Simulation summary

At the HISS+SOC level, a (10-10) film of Ta2NbP3 (about 10 Å thick ({11-20} on the underlying hexagonal axes), with W for the outermost Ta) shows a DOS near E$_{F}$ (about ±0.2 eV) of 0.342 states/eV per atom.

According to MACE-MPA-0 (machine-learned potential), Ru$_{5}$Co$_{4}$Ni (P4/m, tetragonal) has a polycrystalline shear modulus in the Voigt-Reuss-Hill approximation of 140.5 GPa, a Young's modulus (Voigt–Reuss–Hill average) of 357.6 GPa, an elastic tensor component C$_{11}$ of 425.8 GPa, an elastic tensor component C$_{12}$ of 167.5 GPa, an elastic tensor component C$_{13}$ of 195.9 GPa and an elastic tensor component C$_{33}$ of 388.1 GPa.

At the HSE06 level, KAuSe (Cmcm, orthorhombic) shows a computed maximum gap around the Fermi energy of 2.789 eV and a computed occupied-unoccupied gap of 2.789 eV.

According to HSE06, Au$_{3}$Ag$_{6}$In$_{2}$ (C2/m, monoclinic) has a DOS near E$_{F}$ (about ±0.4 eV) of 0.237 states/eV per atom.

At the PBEsol level, Ba2SrV2O8 (R-3m) shows an enthalpy of mixing ΔH$_{mix}$ from the R$\bar{3}$m end members Ba$_{3}$V$_{2}$O$_{8}$ and Sr$_{3}$V$_{2}$O$_{8}$ of 16.01 meV per atom and a m$_{h}$* (harmonic average over directions) of 2.429 m₀.

At the HSE06 level, a (100)-cut slab of Y$_{3}$Sc$_{7}$ (about 8 Å thick ({110} on the underlying cubic axes), with Hf for the outermost Sc) shows a computed electronic band gap of 0.00 eV.

According to r2SCAN, Co2Ni7PtPd2 (I4mm) has a heat of formation of 0.00 eV/atom.

At the HSE06 level, KSrCaBiO5 (Imm2) shows a heat of formation of -1.91 eV/atom.

At the PBEsol+DMFT level, Ti$_{2}$CoZn(110) surface (P4/mmm, tetragonal) (4.2 Å film) shows a maximum long-time d-shell magnetic moment in the paramagnetic phase of 0.311 Bohr magnetons, a maximum instantaneous local moment of a d shell of 1.724 Bohr magnetons and a quasiparticle mass renormalization of 1.285.

At the r2SCAN level, aluminum at the arsenic position in Zr$_{3}$CAs (Cmcm, orthorhombic) (1 in 6) shows a DOS near E$_{F}$ (about ±0.4 eV) of 0.474 states/eV per atom.

At the HSE06 level, Pd$_{9}$PtAl$_{4}$ (P1, triclinic) (close pair) shows a DOS near E$_{F}$ (about ±0.4 eV) of 0.262 states/eV per atom.

According to HSE06, zinc at the gallium position in Y$_{3}$GaS$_{6}$ (Cmc2$_{1}$, orthorhombic) (1 in 4) has a computed maximum gap around the Fermi energy of 2.917 eV and a computed occupied-unoccupied gap of 0.000 eV. As measured, undoped Y3GaS6 (Cmc21) has a band gap of 2.88 eV (powder, optical absorption edge).

According to TM, a neutral Al interstitial in Ag7Al (Fm-3m) (32-atom cell) has a DOS near E$_{F}$ (about ±0.4 eV) of 0.290 states/eV per atom.

At the PBEsol level, TiV$_{2}$Ir(110) surface (F$\bar{4}$3m, cubic) (4.3 Å film) shows a specific surface energy of 2.67 J/m^2.

At the r2SCAN level, CaTl$_{3}$(111) surface (Pm$\bar{3}$m, cubic) (22.0 Å film) shows a mean distance to the closest neighbouring atom of 3.356 Å, a film thickness (nucleus to nucleus) of 19.64 Å and a shortest interatomic distance d$_{min}$ of 3.313 Å.

According to HSE06+D3, a freestanding sheet of Hf$_{3}$TiS$_{2}$Se$_{6}$ (C2, monoclinic) (2 layers) has a computed direct band gap of 0.921 eV.